DFT results

r2SCAN+rVV10 run on Pt7Ni2 (space group P-31m) finished: density of states within about 0.4 eV of the Fermi level = 0.904 states/eV per atom, spin polarisation near the Fermi level = -28.37 %, largest spin moment on one atom = 1.223 μB
DFT-r2SCAN run on CaLaIr intermetallic (space group No. 62), neutral point defect Vac_La, 24-atom cell finished: density of states within about 0.4 eV of the Fermi level = 0.594 states/eV per atom
DFT (LDA) run on CaZn intermetallic (space group No. 194), point defect Mg_Ca, 25% Mg finished: density of states within about 0.4 eV of the Fermi level = 0.632 states/eV per atom
DFT-PBEsol run on Pt₃Ni₅Ge₅Si₃ (space group No. 8) finished: density of states within about 0.4 eV of the Fermi level = 0.318 states/eV per atom
r2SCAN+SOC run on Pd₄Ag₅ intermetallic (space group No. 139), point defect Mg_Ag (next to 6 Ag and 6 Pd), 1 in 15 (remark: doubtful) finished: density of states within about 0.4 eV of the Fermi level = 0.393 states/eV per atom
DFT-HSE06 run on Sc₉ZrAl₂ intermetallic (space group No. 123), neutral point defect Zr_Sc (site 3 of 4), 24-atom cell finished: density of states within about 0.4 eV of the Fermi level = 0.923 states/eV per atom
rMS-RPBEl run on AlB2-type CrB₂ (space group No. 191) finished: density of states within about 0.4 eV of the Fermi level = 0.439 states/eV per atom, spin polarisation near the Fermi level = 56.70 %, largest spin moment on one atom = 1.975 μB [measured: ordered moment 0.5 μB (for Cr, in a cycloidal order, by neutron scattering, on a very thin sample)]
DFT-PBEsol run on MgPt₄Ni₃Pd intermetallic (space group No. 42) finished: density of states within about 0.4 eV of the Fermi level = 1.310 states/eV per atom, spin polarisation near the Fermi level = -20.81 %, shear modulus (Hill average) = 86.45 GPa, Young's modulus (Hill average) = 227.7 GPa, highest zone-centre vibration of the computed cell = 353.7 cm⁻¹, largest spin moment on one atom = 0.430 μB
TM run on HfZr₂C₂N (space group No. 156) finished: density of states within about 0.4 eV of the Fermi level = 0.177 states/eV per atom
r2SCAN+rVV10 run on RuCoNi₂Al₄ intermetallic (space group No. 123) finished: density of states within about 0.4 eV of the Fermi level = 0.268 states/eV per atom, spin polarisation near the Fermi level = 18.35 %, largest spin moment on one atom = 1.047 μB
DFT-PBEsol run on Co₇Ge₄ (cobalt germanide) (space group No. 187), point defect Pt_Co (site 1 of 4), 1 in 21 finished: density of states within about 0.4 eV of the Fermi level = 1.165 states/eV per atom, spin polarisation near the Fermi level = -29.01 %, net spin moment of the cell = 9.065 μB, largest spin moment on one atom = 1.014 μB
DFT-r2SCAN run on VIr2Zn (space group P4/mmm), Cu substituting for Zn, 1 in 8 finished: density of states within about 0.4 eV of the Fermi level = 0.713 states/eV per atom
DFT-r2SCAN run on Nb5Se4 (space group I4/m), Hf substituting for Nb (12-fold site), 1 in 15 finished: density of states within about 0.4 eV of the Fermi level = 0.526 states/eV per atom
DFT-HSE06 run on SnGe₅Si₈ (space group No. 160) finished: density of states within about 0.4 eV of the Fermi level = 0.049 states/eV per atom
AM05 run on Mg10LaPd2 (space group P-1), neutral Pd vacancy, 26-atom cell finished: density of states within about 0.4 eV of the Fermi level = 0.549 states/eV per atom
DFT-r2SCAN run on Rh₃CoAl₄ intermetallic (space group No. 123), point defect Zn_Al (8-fold site), 1 in 16 finished: density of states within about 0.4 eV of the Fermi level = 0.231 states/eV per atom, spin polarisation near the Fermi level = 20.41 %, net spin moment of the cell = 1.557 μB, largest spin moment on one atom = 0.613 μB